Computed values

Q: What does PBE give for MoTi2V (F-43m)?
A: The density is 6.47 g/cm³, the formation energy ΔEcp relative to the most competing phases is 61 meV/atom, the atomization energy per atom is 5.55 eV atom⁻¹ and the DOS(EF) is 2.05 per eV per atom.

Task: estimate the r2SCAN+U result for Fe3O2F5 (C2).
Answer: atomic volume 11.3 Å³ per atom

Q: What does r2SCAN give for Cu4NiS7Si2 (P1)?
A: The magnetic moment is 0.00 μB/atom.

Task: estimate the r2SCAN, harmonic result for Na2Li3AuS3 (C2/m) (element: Au).
Answer: min. optical phonon freq. at Γ (DFT-r2SCAN, neg. if imag.) 57 cm⁻¹, maximum Γ-point phonon frequency ω_max (r²SCAN, no non-analytic term correction) 416 cm⁻¹, minimum r2SCAN phonon frequency at cell-doubling zone-boundary points (negative if imaginary) 38 cm⁻¹, frequency of the most unstable phonon mode from r2SCAN (negative, or 0 if all modes are stable) 0 cm⁻¹, max. phonon freq. (r2SCAN) 425 cm⁻¹ and ⟨ωph⟩ (r2SCAN) 220 cm⁻¹

Q: What does r2SCAN+rVV10, under hydrostatic pressure give for CuPt-type In0.5Al0.5P?
A: The hydrostatic bulk modulus is 80 GPa.

Task: estimate the r2SCAN result for NaO3Re (P-1).
Answer: magnetic moment 0.00 μB/atom

Q: What does HSE06 give for In2TiBr6 (I4/m)?
A: The theoretical band gap is 1.74 eV.

Task: estimate the r2SCAN result for lead(II) zirconate (PbZrO3) (Pnma).
Answer: atomic volume 15.2 Å³ per atom
When PbZrO3 (Pbam) is measured, the volume is 14.27 Å³/atom (100 K, diffraction).

Q: What does r2SCAN+U give for Li2MnF6 (P42/mnm)?
A: The density is 3.34 g/cm³ and the formation energy ΔEcp relative to the most competing phases is -82 meV/atom.

Task: estimate the HSE06 result for Mg3Nb2O8 (Cmce).
Answer: atomic volume 12.0 Å³ per atom

Task: estimate the r2SCAN result for LiNiSiZn (F-43m).
Answer: theoretical band gap 0.00 eV

Task: estimate the r2SCAN result for In2RaTe4 (Cccm).
Answer: density 5.64 g/cm³ and atomization energy per atom 3.16 eV atom⁻¹